Computed values

formula & experiment & functional & cell volume per atom [Å3/atom] \\
\hline
dreyerite (BiVO4) & volume 14.63 Å³/atom (diffraction) & B3LYP & 14.7 \\